## LaScTa2O8 (C2)
r2SCAN results
V/N: 12 A^3/atom

## TiO2 (titania) (P21/c)
r2SCAN results
remark: without LO-TO splitting
ω_max(Γ): 1017 cm-1
expt.: TiO2 (rutile, P42/mnm): highest zone-centre phonon = 826 cm⁻¹ (Raman)

## LaCu2Ga3 (P6/mmm), -1.6% biaxial strain in the (10-10) plane
HSE06 results
density of states within about 0.2 eV of the Fermi energy: 0.248 states/eV per atom
mean in-plane stress σ_∥ (positive = tensile): -2.312 GPa

## Pb2AlNbO6 (Fm-3m), +2.4% [001]/[110] shear strain
PBEsol results
remark: without LO-TO splitting
ω_max(Γ): 804 cm-1

## K2CdSiO4 (I-4)
QSGW results
calculated minimum direct energy gap: 7.021 eV

## Nb2NiSi2 (Immm)
MACE-MPA-0 (machine-learned potential) results
V/N: 14 A^3/atom

## BeInAlSe3S (P1)
mBEEF results
energy relative to the composition-weighted average of BeInAlSe4 and BeInAlS4 in their I-4 forms: 3.983 meV/atom

## MgSnF6 (magnesium hexafluorostannate) (Fm-3m)
r2SCAN results
remark: without LO-TO splitting
ω_max(Γ): 661 cm-1

## In4BSb5 (Imm2), +1% equibiaxial strain in (001), other strain components zero
rMS-RPBEl results
density of states within about 0.2 eV of the Fermi energy: 0.044 states/eV per atom

## SrYCd4 (I-4m2), keeping the SrYGa4 lattice
OFR2 results
density of states within about 0.2 eV of the Fermi energy: 0.812 states/eV per atom

## Mg4NbS3O2 (Cm)
MACE-MPA-0 (machine-learned potential) results
remark: doubtful: the cell and its end members may not have kept one structure
energy relative to the composition-weighted average of Mg4NbO5 and Mg4NbS5 in their I4/m forms: 168.7 meV/atom

## Ir2Co4AlGa5 (I4/mmm)
SevenNet-l3i5 (machine-learned potential) results
speed of sound (shear waves, polycrystal): 2.151 km s⁻¹
Debye temperature from elastic constants: 310.1 K

## Al2In3Ga3N8 (P3m1)
r2SCAN results
calculated band-gap energy: 0.7 eV

## FeSi (Pm-3m)
PET-OMAD-S (machine-learned potential) results
V/N: 10 A^3/atom

## Ti4HfRu (P4/mmm)
r2SCAN+rVV10 results
V/N: 17 A^3/atom

## LuMn2Sb2 (P-3m1)
PBEsol results
total magnetic moment per atom: 0.0 μB/atom

## Sc2ZnO4 (R3m)
rigid-ion Morse (force field) results
incompressibility: 167 GPa

## double perovskite Ba2ScNbO6
r2SCAN results
formation energy per atom: -3.4 eV per atom

## Co4HfNbSi4 (Cmmm), +1.6% [100] uniaxial strain
MACE-MPA-0 (machine-learned potential) results
remark: without LO-TO splitting
ω_max(Γ): 492 cm-1

## Na2SnGeI6 (R3)
PET-MAD-S 1.6 (machine-learned potential) results
remark: without LO-TO splitting
ω_max(Γ): 161 cm-1

## MgCdZnS3 (Imm2)
optPBE-vdW results
hole conductivity effective mass (directional harmonic mean): 0.496 mₑ

## Lu2TiO5 (Cmcm)
r2SCAN results
density: 7.154 g/cm³
mean NN distance: 2.012 Å
lattice parameter a: 4.001 Å
length of lattice vector b: 10.75 Å
c-axis lattice parameter: 10.31 Å
average distance from the Lu site to its 6 nearest neighbors: 2.209 Å

## CaMgZn2Al (I-4m2)
SOGGA results
formation energy per atom: -0.2 eV per atom

## MgZnGeSeS3 (P1)
r2SCAN results
speed of sound (shear waves, polycrystal): 2.595 km s⁻¹
Debye temperature from elastic constants: 303.7 K